[TM] rutile-type ZrO2: volume = 12.9 Å³ per atom [observed: ZrO2 (P21/c): volume 11.88 Å³/atom (diffraction)]